We ran PBE on CsCl-type CsH (Pm-3m) and found that its lattice constant a is 3.848 Å. Experiment gives it a = 3.82 Å (powder, 100 K). We ran PBEsol on a Sr-on-Na substitution (Sr(Na)) (9-fold site) in Na6S5O (P3) (on 1 of 18 sublattice sites) and found that its lattice constant a is 7.494 Å, its lattice constant c is 5.298 Å, its mean distance from the doped site to its nearest neighbour is 2.393 Å and its change in volume per atom is 0.199 %. When NaBeAs (P63/mmc) is calculated with r2SCAN, the lattice constant a is 3.821 Å, the lattice constant c is 8.900 Å, the density is 3.155 g/cm³, the mean distance to the nearest neighbour is 2.515 Å and the shortest distance between two atoms is 2.206 Å. In the lab, NaBeAs (P63/mmc) shows a = 3.82, c = 8.948 Å (Ni2In type, X-ray diffraction) and a density of 3.16 g/cm³ (Ni2In type, directly measured density). When a Si-on-Al substitution (Si(Al)) in Ga2AlP2As (P3m1) (on 1 of 4 sublattice sites) is calculated with r2SCAN, the lattice constant a is 3.905 Å, the lattice constant c is 9.531 Å, the mean distance from the doped site to its 4 nearest neighbours is 2.354 Å and the change in volume per atom is -0.671 %. We ran PBE on Pt5InAs (P4/mmm) and found that its lattice constant a is 4.057 Å and its lattice constant c is 7.160 Å. In the lab, it shows a = 3.997, c = 7.055 Å (tetragonal). We ran PBEsol on LuNbO4 (P2/c) and found that its lattice constant a is 5.044 Å, its lattice constant b is 5.337 Å, its lattice constant c is 5.228 Å, its density is 7.870 g/cm³, its mean distance to the nearest neighbour is 1.960 Å and its β of the conventional cell is 95.77 °. When a N-on-O substitution (N(O)) (next to 2 Hf) in HfZrO4 (P-4m2) (25% N-doped, under -1% (001) epitaxial strain) is calculated with PBEsol, the lattice constant a is 3.533 Å, the lattice constant c is 5.199 Å, the mean distance from the doped site to its 2 nearest neighbours is 2.180 Å and the change in volume per atom is 0.211 %. We ran PBEsol on Se substituting for I in BaScO2I (C2/c) (1 in 6) and found that its lattice constant a is 6.011 Å, its lattice constant b is 13.77 Å, its lattice constant c is 5.622 Å, its mean distance from the doped site to its 21 nearest neighbours is 3.942 Å and its change in volume per atom is -0.825 %. We ran PBEsol on a Co-on-Pt substitution (Co(Pt)) in BaPtSi3 (I4mm) (on 1 of 5 sublattice sites) and found that its lattice constant a is 4.352 Å, its lattice constant c is 9.955 Å, its mean distance from the doped site to its 5 nearest neighbours is 2.305 Å and its change in volume per atom is -1.653 %. When Ta substituting for Ti in TiSi (Cmmm) (1 in 16) is calculated with PBE, the lattice constant a is 3.629 Å, the lattice constant b is 4.256 Å, the lattice constant c is 3.807 Å, the mean distance from the doped site to its 12 nearest neighbours is 2.784 Å and the change in volume per atom is 0.561 %. When a Se-on-Te substitution (Se(Te)) (site 3 of 3) in a sheet of Hf2Te3S3 (+1% in-plane biaxial strain, 1 in 12 substituted) is calculated with PBEsol, the lattice constant a is 3.713 Å, the lattice constant b is 5.962 Å, the height between the outermost atoms is 6.390 Å, the mean distance from the doped site to its 4 nearest neighbours is 2.827 Å and the change in area per atom is 0.000 %. We ran PBEsol on CuAl3 (R-3m) and found that its lattice constant a is 2.794 Å, its lattice constant c is 26.27 Å, its density is 4.054 g/cm³, its mean distance to the nearest neighbour is 2.635 Å and its shortest distance between two atoms is 2.582 Å. When alpha-cristobalite SiO2 (P43212) is calculated with PBEsol, the lattice constant a is 5.047 Å and the lattice constant c is 7.037 Å. In experiments on SiO2 (P43212), a = 4.97, c = 6.92 Å (α cristobalite). We ran PBEsol on Sb substituting for Mo in MoC (P63/mmc) (1 in 18) and found that its lattice constant a is 2.908 Å, its lattice constant c is 5.675 Å, its mean distance from the doped site to its 6 nearest neighbours is 2.286 Å and its change in volume per atom is 1.432 %. We ran PBE on NaNbS3 (R3m) and found that its lattice constant a is 6.847 Å, its lattice constant c is 8.714 Å, its density is 2.986 g/cm³, its mean distance to the nearest neighbour is 2.441 Å and its mean distance from Na to its 12 nearest neighbours is 3.486 Å. We ran r2SCAN on a Hf-on-K substitution (Hf(K)) in KCu4Se3 (P4/mmm) (on 1 of 4 sublattice sites) and found that its lattice constant a is 3.880 Å, its mean distance from the doped site to its 8 nearest neighbours is 3.030 Å and its change in volume per atom is -6.676 %.